First-principles data

r²SCAN run on TaNbCo₃Al₃ (P4mm), Ru atom occupying a Co lattice site (next to 4 Al, 4 Co and 4 Ta), 1 in 12 finished: unit-cell parameter a = 3.884 Å, unit-cell parameter c = 7.501 Å, mean distance between the dopant and its 12 nearest neighbours = 2.737 Å, change in cell volume per atom = 0.477 %
r²SCAN run on BaSn₃ (P6₃/mmc) finished: unit-cell parameter a = 7.367 Å, unit-cell parameter c = 5.528 Å, mass density = 6.308 g/cm^3, mean nearest-neighbour (NN) spacing = 3.207 Å, shortest interatomic distance = 3.043 Å [expt.: a = 7.242, c = 5.487 Å (hexagonal, single crystal, 300 K, single-crystal X-ray diffraction)]
r2SCAN+D3(BJ) run on PNF₂ (Cmc2₁), Mo atom occupying a P lattice site, 1 in 8 finished: unit-cell parameter a = 8.609 Å, unit cell dimension b = 5.171 Å, unit-cell parameter c = 5.000 Å, mean distance between the dopant and its 4 nearest neighbours = 1.840 Å, change in cell volume per atom = 3.692 %
r²SCAN run on γ-titanium aluminide (P4/mmm), As atom occupying an Al lattice site, 12.5% As finished: unit-cell parameter a = 2.815 Å, unit-cell parameter c = 4.014 Å, mean distance between the dopant and its 12 nearest neighbours = 2.824 Å, change in cell volume per atom = -0.928 %
r²SCAN run on InGa₂Al₃P₆ (P1) finished: unit-cell parameter a = 5.546 Å, unit cell dimension b = 6.770 Å, unit-cell parameter c = 7.826 Å
r²SCAN run on Cd₃HgSe₄ (Pm) finished: unit-cell parameter a = 7.097 Å, unit cell dimension b = 4.351 Å, unit-cell parameter c = 7.524 Å
r²SCAN run on wolframite-type scandium niobate (P2/c), Cd atom occupying a Nb lattice site, 1 in 4 finished: unit-cell parameter a = 4.842 Å, unit cell dimension b = 5.745 Å, unit-cell parameter c = 5.180 Å, mean distance between the dopant and its 6 nearest neighbours = 2.196 Å, change in cell volume per atom = 3.192 %
r²SCAN run on ZrAgSn₂ (P4/mmm) finished: unit-cell parameter a = 4.578 Å, unit-cell parameter c = 4.088 Å, mass density = 8.462 g/cm^3, mean nearest-neighbour (NN) spacing = 3.069 Å, mean Sn–neighbor distance (12 nearest neighbors) = 3.125 Å
r²SCAN run on SrCa₂Pt₉ (C2/m) finished: unit-cell parameter a = 9.384 Å, unit cell dimension b = 5.419 Å, unit-cell parameter c = 9.330 Å
r²SCAN run on A15 Mo3Pt (Pm-3n), Fe substituting for Mo, 1 in 24 finished: unit-cell parameter a = 4.976 Å, mean distance between the dopant and its 14 nearest neighbours = 2.873 Å, change in cell volume per atom = -0.495 %
r²SCAN run on HfSiC₂ (P6₃mc), Sn atom occupying a Si lattice site (site 2 of 2), 1 in 12 finished: unit-cell parameter a = 3.321 Å, unit-cell parameter c = 22.25 Å, mean distance between the dopant and its 4 nearest neighbours = 2.219 Å, change in cell volume per atom = 1.669 %
PBEsol run on UCu₄Al₈ (I4/mmm), Mn atom occupying a Cu lattice site, 1 in 8 (remark: doubtful) finished: unit-cell parameter a = 8.707 Å, unit-cell parameter c = 5.073 Å, mean distance between the dopant and its 10 nearest neighbours = 2.560 Å, change in cell volume per atom = -0.602 %
PBEsol run on InTe (I4/mcm), Sc substituting for In (4-fold site), 1 in 16 finished: unit-cell parameter a = 8.312 Å, unit-cell parameter c = 7.058 Å, mean distance between the dopant and its 4 nearest neighbours = 2.797 Å, change in cell volume per atom = -0.118 %
HSE06 run on orthorhombic magnesium silicon nitride (Pna2₁), Se atom occupying a N lattice site (site 1 of 2), 1 in 16 finished: unit-cell parameter a = 5.316 Å, unit cell dimension b = 6.561 Å, unit-cell parameter c = 5.112 Å, mean distance between the dopant and its 2 nearest neighbours = 2.308 Å, change in cell volume per atom = 5.407 %
HSE06+D3 run on InGa₃Te₂Se₂ (P1) finished: unit-cell parameter a = 3.978 Å, unit cell dimension b = 6.904 Å, unit-cell parameter c = 8.851 Å, mass density = 5.217 g/cm^3, mean nearest-neighbour (NN) spacing = 2.547 Å, mean In–neighbor distance (4 nearest neighbors) = 2.724 Å
r²SCAN run on In4Al3P2As5 (P1) finished: unit-cell parameter a = 4.134 Å, unit cell dimension b = 7.169 Å, unit-cell parameter c = 12.44 Å